[PBEsol] MnNi5AlGa (Fmm2, orthorhombic): ρ = 8.178 g/cm^3, nearest-neighbor distance averaged over all atoms = 2.463 Å, avg. distance from Ga to its 12 NNs = 2.518 Å, avg. distance from Al to its 12 NNs = 2.518 Å
[r²SCAN] Zr3TiCo4Ge4 (Pm): ρ = 7.862 g/cm^3, nearest-neighbor distance averaged over all atoms = 2.478 Å, cell parameter a = 6.471 Å, b-axis length = 3.890 Å, unit-cell parameter c = 7.113 Å, lattice parameter β (conventional cell) = 90.11 degrees
[r²SCAN] Ba3Sr5Mg (Imm2, orthorhombic): ρ = 3.003 g/cm^3, nearest-neighbor distance averaged over all atoms = 4.003 Å, cell parameter a = 5.058 Å, b-axis length = 13.79 Å, unit-cell parameter c = 13.86 Å, avg. distance from Ba to its 14 NNs = 4.438 Å
[PBEsol] Co4PdPt5Ni2 (P1, triclinic): ρ = 15.29 g/cm^3, nearest-neighbor distance averaged over all atoms = 2.515 Å, cell parameter a = 5.303 Å, b-axis length = 5.308 Å, unit-cell parameter c = 6.881 Å, avg. distance from Pd to its 12 NNs = 2.666 Å
[r²SCAN] Sc3HfZr2Ru3Ir3 (Imm2, orthorhombic): ρ = 11.26 g/cm^3, nearest-neighbor distance averaged over all atoms = 2.791 Å, cell parameter a = 4.577 Å, b-axis length = 13.72 Å, unit-cell parameter c = 6.460 Å, avg. distance from Zr to its 8 NNs = 2.804 Å
[PBEsol] Cd2Pb4Sn6Te10SeS (P1, triclinic): ρ = 7.266 g/cm^3, nearest-neighbor distance averaged over all atoms = 2.980 Å, cell parameter a = 8.761 Å, b-axis length = 9.760 Å, unit-cell parameter c = 9.892 Å, avg. distance from Se to its 6 NNs = 3.009 Å
[r²SCAN] RuNiPt4 (Amm2, orthorhombic): ρ = 17.87 g/cm^3, nearest-neighbor distance averaged over all atoms = 2.672 Å, cell parameter a = 4.546 Å, b-axis length = 2.725 Å, unit-cell parameter c = 14.10 Å, avg. distance from Ni to its 12 NNs = 2.720 Å
[PBEsol] Ni5Al3 (Cmmm, orthorhombic): ρ = 6.870 g/cm^3, nearest-neighbor distance averaged over all atoms = 2.426 Å, cell parameter a = 6.564 Å, b-axis length = 7.397 Å, unit-cell parameter c = 3.727 Å, avg. distance from Ni to its 8 NNs = 2.483 Å; vs observed: density 6.7 g/cm³
[HSE06] MgAlGaSe2Te2 (C2, monoclinic): ρ = 4.363 g/cm^3, nearest-neighbor distance averaged over all atoms = 2.498 Å, cell parameter a = 8.342 Å, b-axis length = 11.23 Å, unit-cell parameter c = 5.938 Å, lattice parameter β (conventional cell) = 133.1 degrees
[r²SCAN] Co4MnAlGa2 (P4/mmm, tetragonal): ρ = 8.251 g/cm^3, nearest-neighbor distance averaged over all atoms = 2.460 Å, avg. distance from Mn to its 8 NNs = 2.469 Å, avg. distance from Al to its 8 NNs = 2.457 Å
[r²SCAN] MnCr3Ga2 (Amm2, orthorhombic): ρ = 8.085 g/cm^3, nearest-neighbor distance averaged over all atoms = 2.426 Å, cell parameter a = 4.107 Å, b-axis length = 4.109 Å, unit-cell parameter c = 8.528 Å, avg. distance from Mn to its 8 NNs = 2.463 Å
[r²SCAN] Y6Ga6Se2S (C2/m, monoclinic): ρ = 5.766 g/cm^3, nearest-neighbor distance averaged over all atoms = 2.709 Å, cell parameter a = 7.094 Å, b-axis length = 12.28 Å, unit-cell parameter c = 7.912 Å, lattice parameter β (conventional cell) = 107.4 degrees
[PBEsol] D019 MoRh3: ρ = 12.18 g/cm^3, nearest-neighbor distance averaged over all atoms = 2.669 Å, cell parameter a = 5.430 Å, unit-cell parameter c = 4.320 Å, avg. distance from Rh to its 12 NNs = 2.692 Å; vs observed: a = 5.456, c = 4.35 Å (diffraction)
[PBEsol] LaNdNi4Ge2Sb2 (Imma): ρ = 8.464 g/cm^3, nearest-neighbor distance averaged over all atoms = 2.589 Å, cell parameter a = 6.011 Å, b-axis length = 6.013 Å, unit-cell parameter c = 19.68 Å, avg. distance from La to its 17 NNs = 3.269 Å
[r²SCAN] NbPtCu2Ni2 (Imm2, orthorhombic): ρ = 11.79 g/cm^3, nearest-neighbor distance averaged over all atoms = 2.483 Å, cell parameter a = 4.720 Å, b-axis length = 4.763 Å, unit-cell parameter c = 6.670 Å, avg. distance from Cu to its 6 NNs = 2.363 Å
[rev-vdW-DF2] Zr2SnMo3Se12 (P312, trigonal): ρ = 6.252 g/cm^3, nearest-neighbor distance averaged over all atoms = 2.601 Å, cell parameter a = 6.247 Å, unit-cell parameter c = 12.08 Å, avg. distance from Sn to its 6 NNs = 2.724 Å, avg. distance from Mo to its 6 NNs = 2.588 Å